First-principles data

KHgF4 [I4/mcm] / HSE / computed band gap: 2.37 eV
trigonal NiTaTe₂ [#156] / HSE / computed band gap: 0.00 eV
monoclinic NbTl₂CsF₈ [#10] / r²SCAN / computed band gap: 2.99 eV
Li2NpN2 [P-3m1] / r²SCAN / computed band gap: 0.66 eV
HfTiO4 [P21212] / HSE / computed band gap: 4.34 eV; vs observed: HfTiO4 (orthorhombic, Pbcn): optical gap = 3.42 eV (film, annealed, indirect allowed transition, XPS Hf:Ti 0.38:0.62, optical absorption)
orthorhombic V₂TaRbO₈ [#62] / HSE / computed band gap: 4.32 eV
orthorhombic GaPu [#71] / r²SCAN / computed band gap: 0.00 eV
AgCu4(PO4)3 [C2/c] / HSE / computed band gap: 3.14 eV
tetragonal SrCsBrCl₂ [#123] / r2SCAN+rVV10 / computed band gap: 5.36 eV
trigonal NpU₂O₆ [#164] / HSE / computed band gap: 1.74 eV
tetragonal Co₉Fe₂Y [#127] / r²SCAN / computed band gap: 0.00 eV
triclinic BaPdI₄O₁₂ [#1] / r²SCAN / computed band gap: 2.35 eV; vs observed: band gap = 1.97 eV (UV-vis diffuse reflectance)
cubic SnCs₂GeI₆ [#225] / HSE / computed band gap: 0.60 eV; vs observed: SnCs2GeI6 (alloy, R3m): band gap = 1.5 eV (film, optical absorption)
monoclinic OsLiCl₆ [#12] / HSE / computed band gap: 1.82 eV
monoclinic BaSi₇N₁₀ [#7] / HSE / computed band gap: 5.27 eV
monoclinic TlBa₃Br [#11] / HSE / computed band gap: 0.00 eV